Formula  Symmetry  Case  Theory  Remark  Result  measured
Ag1 Au1 Ba4 O6  Cmcm  Cl at the O position (Cl_O) (site 3 of 3), 1 in every 12 substituted  DFT (PBEsol)  doubtful: the moment doesn't fit the electron count, so bands are partly filled on this k-mesh  cell spin magnetic moment 0.829 μ_B; maximum local spin moment 0.143 μ_B  -
Be1 Te5 Zn4  R3m  Bi at the Zn position (Bi_Zn) (site 3 of 4), 1 in every 16 substituted  DFT (PBEsol)  doubtful: the moment doesn't fit the electron count, so bands are partly filled on this k-mesh  cell spin magnetic moment 0.630 μ_B; maximum local spin moment 0.180 μ_B  -
C5 Ge1 Si4 Sn2  P2  neutral Si self-interstitial (Si_i), 24-atom host supercell, chemical potentials taken from the elemental phases  r2SCAN meta-GGA  -  defect formation energy 4.92 eV  -
Al3 Ru5 Ti2  P-1  Fe at the Al position (Fe_Al) (site 1 of 2), 1 in every 9 substituted  r2SCAN meta-GGA  -  substitution energy 1.59 eV  -
MgAl2Se4  P-42m  P substituting for Se, 1 in 16  r2SCAN+D4  -  calculated E_LUMO − E_HOMO 1.203 eV  -
Al1 Pd1 Ti1  P63/mmc  (10-10) facet, 11.5 Å thin film  MACE-MPA-0 (machine-learned potential)  -  surface energy σ 1.76 J/m^2  -
Sc3AgIn2  P-3m1  (10-10) surface, 8.5 Å film  DFT-LDA  -  work function Φ 3.43 eV  -
S3 Zr1  -  Cl at the S position (Cl_S) (3-fold site) in a sheet, with 8.33% chlorine  r2SCAN meta-GGA  -  thickness d from the bottommost to the topmost atom 5.973 Å; average distance from the dopant atom to the nearest neighboring atom 2.596 Å; ΔA_atom/A_atom -1.651 %  -
Cd1 Mg2 O4 Zn1  Pm  Ag at the Cd position (Ag_Cd) (site 1 of 2), 1 in every 4 substituted  DD-PBE0  doubtful  calculated width of the largest electronic gap close to EF 1.802 eV  -
Ca2 Mg1 Rh3  -  (10-10) surface slab, approximately 10 Å thick, indexed in the ordered unit cell, with Ba on the outermost Ca sites  HSE06 hybrid DFT  -  calculated energy band gap 0.00 eV  -
Fe1 Mo2 Ta3  P4/mmm  (1 0 1) facet, 9.0 Å thin film  HISS  -  electronic density of states near the Fermi level (within about 0.2 eV) 0.450 states/eV per atom; degree of spin polarisation around EF -11.00 %; maximum local spin moment 2.768 μ_B  -
Ba1 O4 Te1  P21/c  (0 0 1) facet, 6.8 Å thin film  r2SCAN meta-GGA  -  conduction band minimum below the vacuum level 2.38 eV  -
Cs1 F6 Ga1 Sn1  P1  neutral F-site vacancy (V_F) (site 4 of 6), supercell size: 27 atoms  DFT (PBEsol)  -  cell spin magnetic moment 1 μ_B; maximum local spin moment 0.103 μ_B  -
Pd2 Zn7 Zr3  C2/m  -  r2SCAN meta-GGA  -  unit-cell edge length a 8.948 Å; cell length b 5.166 Å; c-axis lattice parameter 8.894 Å  -
Pd1 Sn1 Zr1  Pnma  (0 0 1) facet, 11.8 Å thin film  r2SCAN meta-GGA  -  work function Φ 4.67 eV  -
UAu2Al2  Cmme  -  DFT (PBEsol)  not the ground state  electronic density of states near the Fermi level (within about 0.4 eV) 1.652 states/eV per atom; degree of spin polarisation around EF 67.06 %; maximum local spin moment 2.190 μ_B  -
C6 Hf7 N2 Ti1  Cm  P at the N position (P_N) (site 2 of 2), 1 in every 4 substituted  r2SCAN meta-GGA  -  electronic density of states near the Fermi level (within about 0.4 eV) 0.142 states/eV per atom  -
Al1 In4 P4 Sb1  Cm  (11-20) facet, 8.4 Å thin film  HSE06 hybrid DFT  -  calculated energy band gap 1.71 eV  -
ramsdellite TiO2  -  Cu at the Ti position (Cu_Ti), 1 in every 8 substituted  DFT (PBEsol)  -  substitution energy 9.57 eV  -
Al1 B3 Ca1 O7  Cmme  -  HSE06 hybrid DFT  -  calculated width of the largest electronic gap close to EF 7.284 eV; calculated E_LUMO − E_HOMO 7.284 eV  -
Mo3 Se6 Ta1 Te2  P-6m2  In at the Mo position (In_Mo) (site 2 of 2), with 11.1% indium  r2SCAN+rVV10  -  electronic density of states near the Fermi level (within about 0.4 eV) 0.413 states/eV per atom  -
C4 Ti1 V1 Zr2  R3m  W at the vanadium position (W_V), 1 in every 4 substituted  PET-OMat-S (machine-learned potential)  -  substitution energy 0.31 eV  -
Pd2 Pt1 Zr1  P4/mmm  neutral Pt-site vacancy (V_Pt), 32-atom host supercell, chemical potentials taken from the elemental phases  SCAN+rVV10  doubtful: it includes the strain energy of another functional's geometry  defect formation energy 3.03 eV  -
CdZn4O5  I-4m2  -  r2SCAN meta-GGA  -  unit-cell edge length a 3.275 Å; c-axis lattice parameter 23.46 Å  -
Se2 Ti1  -  (001) surface slab, with a thickness of about 8 Å  MGGAC  doubtful: the gap is so narrow that the bands may be crossed or inverted  calculated Eg (direct) 0.141 eV  -
Ag1 Cs1 Mg1 S2  Cmme  neutral antisite S on the Ag sublattice (S_Ag), 30-atom host supercell, chemical potentials taken from the elemental phases  r2SCAN+D3(BJ)  doubtful: it includes the strain energy of another functional's geometry  defect formation energy 1.21 eV  -
TiV2Ir  F-43m  Hf substituting for V (next to 4 Ti and 4 V), 1 in 16  BEEF-vdW  doubtful: it includes the strain energy of another functional's geometry  substitution energy 0.83 eV  -
Cs3 Rb1 S2  P-4m2  neutral S-site vacancy (V_S), 24-atom host supercell, chemical potentials taken from the elemental phases  HSE06 hybrid DFT  doubtful: it includes the strain energy of another functional's geometry  defect formation energy 4.03 eV  -
Al1 Co1 Cu4 Ru2  R3m  Zn at the Al position (Zn_Al), 1 in every 4 substituted  r2SCAN meta-GGA  -  electronic density of states near the Fermi level (within about 0.4 eV) 0.574 states/eV per atom; degree of spin polarisation around EF -10.05 %; cell spin magnetic moment 13.71 μ_B; maximum local spin moment 2.113 μ_B  -
Cd1 Mg3 Se6 Zn2  Cm  P at the Se position (P_Se) (site 2 of 6), 1 in every 18 substituted  r2SCAN meta-GGA  -  unit-cell edge length a 15.38 Å; cell length b 4.130 Å; c-axis lattice parameter 9.957 Å; mean dopant-site bond length (CN = 4) 2.495 Å; relative change in volume per atom -0.311 %  -
Ir1 Ti3  Fm-3m  (1 1 0) facet, 11.0 Å thin film  HSE06 hybrid DFT  -  calculated energy band gap 0.00 eV  bulk Ir1 Ti3 (Pm-3n): band gap 0 eV (a metal, no gap)
Cr1 Fe3 Nb2  P63/mmc  -  DFT (PBEsol)  -  isotropic aggregate VS 3.350 km/s; Debye temperature ΘD from the average sound velocity 479.7 K  -